Calculated properties

r2SCAN meta-GGA gives rhombohedral ZnGePAs in No. 160 a volume of 21.4 Å³/atom.
PET-OMAD-S (machine-learned potential) predicts that orthorhombic MgCdZnS3 in No. 44 has a volume of 22.1 Å³/atom.
WC predicts that rhombohedral Ca2Co3Pt in No. 166 has a volume of 15.8 Å³/atom.
Measurements on In2S3 (R-3c) find a volume of 21.83 Å³/atom (diffraction). DFT-LDA gives monoclinic In2S3 in No. 12 a volume of 22.2 Å³/atom.
GGA-PBEsol gives triclinic Ta10NiIr in No. 2 a volume of 16.8 Å³/atom.
In the lab, CoB (Pnma) shows a volume of 7.86 Å³/atom (diffraction). DFT-LDA predicts that hexagonal CoB in No. 194 has a volume of 7.8 Å³/atom.
Experiment gives As2Se3 (P21/c) at ambient pressure a volume of 25.93 Å³/atom (diffraction). PBEsol+D3 predicts that trigonal As2Se3 in No. 164 (under 1 GPa) has a volume of 22.6 Å³/atom.
r²SCAN+SOC predicts that CsScCdBr6 in P312 has a volume of 39.2 Å³/atom.
Stillinger-Weber (force field) predicts that rhombohedral ordered Cd0.2Hg0.2Zn0.6Te in No. 160 has a volume of 30.4 Å³/atom.
SevenNet-0 (machine-learned potential) predicts that tetragonal CsClF in No. 139 has a volume of 30.1 Å³/atom.
r²SCAN-L gives Au3O in P-31m a volume of 16.1 Å³/atom.
PET-OMAD-S (machine-learned potential) gives orthorhombic ordered Mg0.5Cd0.5S0.5Se0.5 in No. 25 (under 1 GPa) a volume of 24.8 Å³/atom.
HSE06+D3(BJ) predicts that monoclinic ordered Zr0.5Ti0.5Te2 in No. 10 ((100)-plane biaxial strain: +2.4%) has a volume of 27.0 Å³/atom.
rMS-RPBEl gives tetragonal IrGaO4 in No. 109 a volume of 10.6 Å³/atom.
r2SCAN meta-GGA gives rhombohedral ordered Ge0.6Sn0.4S0.6Se0.4 in No. 160 (under 2 GPa) a volume of 22.6 Å³/atom.
PET-MAD-S 1.6 (machine-learned potential) gives rhombohedral Ti3RuCN3 in No. 160 a volume of 10.0 Å³/atom.